Simulation summary

r2SCAN+rVV10 gives C21H28Cl6O3 (P1) a bulk modulus of 12 GPa. r2SCAN+rVV10 gives C9H12O3S (P21) a bulk modulus of 13 GPa. r2SCAN meta-GGA predicts that Ag6VF12 (R-3) has a bulk modulus of 46 GPa. r2SCAN meta-GGA gives Sc2ZrZn (P4/mmm) a bulk modulus of 75 GPa. r2SCAN meta-GGA predicts that Ti6ON2 (P-31m) has a bulk modulus of 193 GPa. r2SCAN meta-GGA gives RuPdGa2 (P4/mmm) a bulk modulus of 190 GPa. r2SCAN meta-GGA gives AgZnCr4Se8 (F-43m) a bulk modulus of 75 GPa. r2SCAN meta-GGA gives La2Pd9Ag (P4/mmm) a bulk modulus of 126 GPa. r2SCAN meta-GGA predicts that Pd6In5Ga (Cmmm) has a bulk modulus of 130 GPa. r2SCAN meta-GGA predicts that ZrPd9Ag2 (P4/mmm) has a bulk modulus of 164 GPa. r2SCAN meta-GGA predicts that Y8C4O3 (C2/m) has a bulk modulus of 122 GPa. r2SCAN+rVV10 gives Ca3Y3ScSe8 (R-3m) a bulk modulus of 60 GPa. r2SCAN+rVV10 predicts that Sc5HfSb6 (C2/m) has a bulk modulus of 78 GPa. r2SCAN+rVV10 predicts that Sn2Se2S (Immm) has a bulk modulus of 36 GPa. r2SCAN meta-GGA gives Ba2BiInO6 (Fm-3m) a bulk modulus of 131 GPa. r2SCAN+rVV10 predicts that L11 silver antimony telluride has a bulk modulus of 57 GPa. Experiment gives AgSbTe2 (rocksalt (B1), disordered Ag/Sb, Fm-3m) a bulk modulus of 45 GPa (powder, 300 K, high-pressure X-ray diffraction). r2SCAN meta-GGA gives La4CoNi (P21/m) a bulk modulus of 40 GPa. r2SCAN meta-GGA gives LaSbO (I4/mmm) a bulk modulus of 78 GPa. r2SCAN meta-GGA predicts that BaZn2GaAl (I4mm) has a bulk modulus of 53 GPa. r2SCAN+rVV10 gives KSbSe2 (P-1) a bulk modulus of 21 GPa. r2SCAN meta-GGA predicts that Pd6Zn2P (P-62m) has a bulk modulus of 158 GPa. r2SCAN meta-GGA predicts that cesium pentatitanate (C2/m) has a bulk modulus of 52 GPa. r2SCAN meta-GGA gives Sc5As2S (Pnma) a bulk modulus of 96 GPa. r2SCAN+rVV10 gives Rb2LiAlAs2 (Ibam) a bulk modulus of 27 GPa.